Calculated properties

| crystal | space group | case | theory | remark | result | measured |
|---|---|---|---|---|---|---|
| ordered In0.5Al0.5S (100) | I4/mcm | slab thickness = 7.8 Å | DFT (LDA) | - | work function 5.14 eV | - |
| ordered Mg0.4Cd0.6Te (100) | C2 | slab thickness = 5.1 Å | DFT (r2SCAN) | - | electron affinity 3.96 eV | - |
| ordered Cu2Mo0.5W1.5O7 | P1 | - | PET-MAD-S 1.6 (machine-learned potential) | - | volume per atom 12.1 Å³/atom | - |
| ordered Mg0.5Zn1.5LaGa2 | C222 | - | mBEEF | - | DOS near EF (about ±0.4 eV) 0.320 states/eV per atom | - |
| CaLa2ZrO6 | P21/c | (010) surface, 9.0 Å film | DFT (LDA) | - | ionization potential 5.63 eV | - |
| Au1 Ba2 I1 O2 (11-20) | R-3m | slab thickness = 6.5 Å | sX-LDA | - | calculated direct band gap 2.954 eV | - |
| Ca6 Ni1 Sb2 (10-10) | P-62m | slab thickness = 21.4 Å | MS-PBEl | - | work function 2.67 eV | - |
| Au1 Cu1 Si1 (110) | F-43m | slab thickness = 6.1 Å | r2SCAN+rVV10+SOC | - | E_surf 1.24 J/m2 | - |
| pyrite-type platinum pernitride | - | substitutional Ta impurity at the Pt site (Ta(Pt)), site fraction 1/8 | hybrid DFT (HSE06) | - | calculated occupied-unoccupied gap 0.437 eV; total spin moment per cell 1 μB; largest on-site spin moment 0.661 μB | - |
| Pb1 Rb2 Te2 | Ibam | neutral vacant Te site (Va(Te)), 30-atom supercell | DFT (r2SCAN) | - | mean outward NN displacement Δr around the defect 0.187 angstrom; maximum change in position of a host atom 0.832 angstrom | - |
| As1 La1 Pt1 (11-20) | P-6m2 | slab thickness = 6.5 Å | DFT (r2SCAN) | - | DOS near EF (about ±0.2 eV) 0.339 states/eV per atom | - |
| Cs1 H2 N1 (010) | P21/m | slab thickness = 10.4 Å | HSE12s | - | ionization potential 3.75 eV | - |
| strontium sulfite (SrSO3) | P21/m | (010) facet, slab thickness = 10.5 Å | DFT (r2SCAN) | - | E_surf 0.65 J/m2 | - |
| ordered GaP0.75Sb0.25 | I-42m | - | hybrid DFT (HSE06) | - | calculated electronic band gap 1.63 eV | - |
| Cl6 In1 Na3 | R-3 | substitutional Se impurity at the Cl site (Se(Cl)), site fraction 1/18 | SCAN | - | total spin moment per cell 1 μB; largest on-site spin moment 0.545 μB | - |
| Ag3 Al4 Sr2 Zn1 | C222 | - | hybrid DFT (HSE06) | - | DOS near EF (about ±0.4 eV) 0.391 states/eV per atom | - |
| Li2 O6 Te1 Ti1 | R3 | - | mBEEF | - | calculated max. energy gap near EF 2.855 eV; calculated occupied-unoccupied gap 2.855 eV | Li2 O6 Te1 Ti1 (Pnn2): band gap 3.67 eV |
| Ba4 Bi1 P1 | P4/mmm | - | DFT (r2SCAN) | - | length of lattice vector a 5.643 angstrom; lattice parameter c 8.093 angstrom | - |
| Mn3 Pd4 Zn1 | I4/mmm | substitutional Ga impurity at the Zn site (Ga(Zn)), site fraction 1/4 | DFT (r2SCAN) | - | length of lattice vector a 4.077 angstrom; lattice parameter c 14.10 angstrom; average nearest-neighbor distance at the 12-coordinate dopant site 2.741 angstrom; change in average atomic volume 0.114 % | - |
| In2 Mg6 N1 | Fm-3m | neutral In antisite on the N site (In(N)), 72 atoms per supercell, pure elements as reference | DFT (r2SCAN) | doubtful | E_form 3.92 eV | - |
| Co1 Ge2 Ni1 (010) | Pmn21 | slab thickness = 5.3 Å | AM05 | - | work function 4.44 eV | - |
| B1 Cl12 Sc7 | R-3 | substitutional Ti impurity at the Sc site (Ti(Sc)) (next to 6 Cl), site fraction 1/14 | r2SCAN+D3(BJ)-ATM | - | largest on-site spin moment 1.674 μB | - |
| K2LiAg3V2O8 | P-4 | - | LAK | doubtful | hole conductivity effective mass (directional harmonic mean) 1.881 m_e | - |
| K2CdO2 | Pbcn | (010) surface, 9.2 Å film | DFT (r2SCAN) | - | E_surf 0.61 J/m2 | - |